DFT results

Crystal, Symmetry, Case, experiment, Theory, Volume per atom [Å3/atom]
hexagonal Ti5Ge3, P63/mcm, -2% isotropic strain within the (11-20) plane, unstrained Ti5Ge3 (P63/mcm): volume = 16.06 Å³/atom (diffraction), DFT (PBEsol), 15
β-Sn, I41/amd, -, volume = 27.05 Å³/atom (diffraction), PET-OMat-S (machine-learned potential), 28
tetragonal AlRuNiCo, I-4m2, -, -, DFT (PBEsol), 12
Fe13Co3, P4/mmm, -3% biaxial strain in the (001) plane, -, EAM (force field), 11
cubic indium (In), Pm-3m, -, In (I4/mmm): volume = 25.49 Å³/atom (diffraction), LAK, 32
CdHgSe2, P-4m2, -, -, PBE+D3, 29
Ag2P2Te3S3, Cm, -, -, PET-OMat-S+D3(BJ) (machine-learned potential), 24
Al2AsSb, R3m, -, -, DFT (PBEsol), 26